{"compound": "MgZn2O3", "space_group": "Cmc2_1, #36", "system": "Cmc21 order with 56% unlike pairs", "method": "DFT-PBE", "calculated band gap [eV]": 1.5, "measured": "MgZn2O3 (alloy, P63mc): band gap = 3.99 eV (film, optical transmission)"}
{"compound": "In2PAs", "space_group": "P3m1", "method": "DFT-PBEsol", "remark": "doubtful: the gap is so narrow that the bands may be crossed or inverted", "calculated band gap [eV]": 0.1}
{"compound": "Zr4Al3C6", "space_group": "P63/mmc", "system": "+2% uniaxial strain along [11-20]", "method": "DFT-PBEsol", "calculated band gap [eV]": 0.0}
{"compound": "zinc-blende ZnS", "method": "PBE0@PBE", "calculated band gap [eV]": 4.1, "measured": "band gap = 3.84 eV (β, zincblende)"}
{"compound": "SrZn2As2", "space_group": "P-3m1, #164", "method": "DFT (LDA)", "calculated band gap [eV]": 0.3}
{"compound": "Hf2SnO6", "space_group": "I4/mmm, #139", "method": "DFT-PBEsol", "calculated band gap [eV]": 1.5}
{"compound": "delafossite CuRhO2", "space_group": "R-3m, #166", "system": "+0.8% uniaxial strain along [1-100]", "method": "DFT-PBEsol", "calculated band gap [eV]": 0.6, "measured": "unstrained CuRhO2 (3-layer polytype, R-3m): band gap = 1.9 eV (powder, absorption edge in diffuse reflectance)"}
{"compound": "NbMoV2O8", "space_group": "Pmmm, #47", "method": "WC", "calculated band gap [eV]": 0.0}